- orthorhombic ordered CrTa₀.₅Nb₀.₅C₂ (Imma, no. 74), 46% unlike-species pairs, Imma ordering: PBEsol magnetic moment 0.33 μB/atom
- FeCo4Pt (P6/mmm): WC magnetic moment 1.63 μB/atom
- trigonal MgMnH₆ (P312, no. 149): HSE06 (remark: not the ground state) magnetic moment 0.38 μB/atom
- Fe3Co5 (Pmmm): PBEsol magnetic moment 2.07 μB/atom
- rhombohedral Na₂RuBr₆ (R3̄, no. 148): HSE06 magnetic moment 0.22 μB/atom
- tetragonal MnFe₅Co₂ (I4/mmm, no. 139): LAK magnetic moment 2.48 μB/atom
- V2Sn3Se10 (C2/m): HSEsol magnetic moment 0.19 μB/atom
- cubic perovskite BaFeO₃, +2.4% strain along [111], no Poisson relaxation: r2SCAN magnetic moment 0.80 μB/atom [expt.: unstrained BaFeO3 (cubic perovskite, Pm-3m): saturation moment per atom = 0.7 μB (powder, in a saturating field, magnetisation)]
- orthorhombic Mn₃Sn₂ (Pnma, no. 62): PBEsol magnetic moment 1.32 μB/atom
- β-O, 0.5 GPa: HSE06+D3 magnetic moment 1.00 μB/atom
- rhombohedral MnAlBSnO₆ (R3, no. 146), lattice fixed to that of HgAlBSnO₆: r2SCANh magnetic moment 0.50 μB/atom
- orthorhombic Hf₂ZrVN₄ (Pmmm, no. 47), 12 GPa: LDA magnetic moment 0.00 μB/atom